First-principles data

[vdW-DF-C09] hexagonal ScLaO₃ in P6̄m2, at 1.5 GPa: volume per atom = 18.2 Å³ per atom [measured: ScLaO3 (Pnma) at ambient pressure: volume 13.31 Å³/atom (diffraction)]